r2SCAN gives PbCdSn₂S₄ (C2/m) (remark: without LO-TO splitting) a top zone-centre optical mode of 253 cm⁻¹. HSE06 gives MnNi₅ (Cmmm) (remark: without LO-TO splitting) a top zone-centre optical mode of 277 cm⁻¹. r2SCAN gives La4Lu2O9 (P-3m1) (remark: without LO-TO splitting) a top zone-centre optical mode of 566 cm⁻¹. PBEsol predicts that LuAu₂In₂ (I4/mmm) (remark: without LO-TO splitting) has a top zone-centre optical mode of 182 cm⁻¹. PBEsol gives RbNaAsH (P3m1) (on the lattice of CsNaAsH) (remark: without LO-TO splitting) a top zone-centre optical mode of 1907 cm⁻¹. PBEsol gives CoSi (Pnma) (biaxially strained by +1.2% in the (001) plane) (remark: without LO-TO splitting) a top zone-centre optical mode of 445 cm⁻¹. Experimentally, unstrained CoSi (B20 cubic, P213) has a highest zone-centre phonon of 423.4 cm⁻¹ (single crystal, 40 K, inelastic neutron scattering). HSEsol gives YScCu₂Ga₂ (P-3m1) (under 6 GPa) (remark: without LO-TO splitting) a top zone-centre optical mode of 265 cm⁻¹. r2SCAN predicts that Cd₃Sn₃S₂Se₄ (P-3m1) (remark: without LO-TO splitting) has a top zone-centre optical mode of 236 cm⁻¹. PBEsol gives TiMo₇ (P4/mmm) (remark: without LO-TO splitting) a top zone-centre optical mode of 299 cm⁻¹. r2SCAN predicts that Ca2MgSbAs (Cmc21) (remark: without LO-TO splitting) has a top zone-centre optical mode of 296 cm⁻¹. LDA gives BiTeF (P3m1) (uniaxial strain ε = -0.8% along [11-20]) (remark: doubtful: it relaxed to a cell whose proportions differ from the given one's by over 8%; without LO-TO splitting) a top zone-centre optical mode of 193 cm⁻¹. MACE-MPA-0 (machine-learned potential) gives CdPd₂Cu (Fm-3m) (remark: without LO-TO splitting) a top zone-centre optical mode of 173 cm⁻¹. LDA gives BaAg₂Si₂ (I4/mmm) (biaxially strained by +2% in the (110) plane) (remark: without LO-TO splitting) a top zone-centre optical mode of 328 cm⁻¹. HSE06 predicts that Rh2CuZn3 (Cmmm) (remark: without LO-TO splitting) has a top zone-centre optical mode of 251 cm⁻¹. PBEsol predicts that Cu₂Te₂S (C2/m) (biaxially strained by -3% in the (001) plane) (remark: without LO-TO splitting) has a top zone-centre optical mode of 325 cm⁻¹. GAM gives RhCuAl₂ (P4/mmm) (remark: without LO-TO splitting) a top zone-centre optical mode of 357 cm⁻¹. r2SCAN gives TaRhAl (Imma) (keeping the TaCuAl lattice) (remark: without LO-TO splitting) a top zone-centre optical mode of 543 cm⁻¹. PET-OMat-S (machine-learned potential) predicts that Mg₃Zn₂Cu (Cmmm) (remark: without LO-TO splitting) has a top zone-centre optical mode of 256 cm⁻¹. PBEsol gives RbBeAs (P-6m2) (remark: without LO-TO splitting) a top zone-centre optical mode of 532 cm⁻¹. r2SCAN predicts that MgNiTh₂N₄ (Pmm2) (+4.5% shear, axes [001] and [100]) (remark: without LO-TO splitting) has a top zone-centre optical mode of 602 cm⁻¹. PBEsol predicts that CaScAg₂Pb₂ (P-3m1) (keeping the CaScCu₂Pb₂ lattice) (remark: without LO-TO splitting) has a top zone-centre optical mode of 223 cm⁻¹. PET-OMat-S (machine-learned potential) predicts that Ta₆CN₅ (P-6m2) (remark: without LO-TO splitting) has a top zone-centre optical mode of 673 cm⁻¹. PBEsol predicts that Nb (Fddd) (remark: without LO-TO splitting) has a top zone-centre optical mode of 229 cm⁻¹. r2SCAN predicts that W₂NiAl₃ (R-3m) (remark: without LO-TO splitting) has a top zone-centre optical mode of 608 cm⁻¹.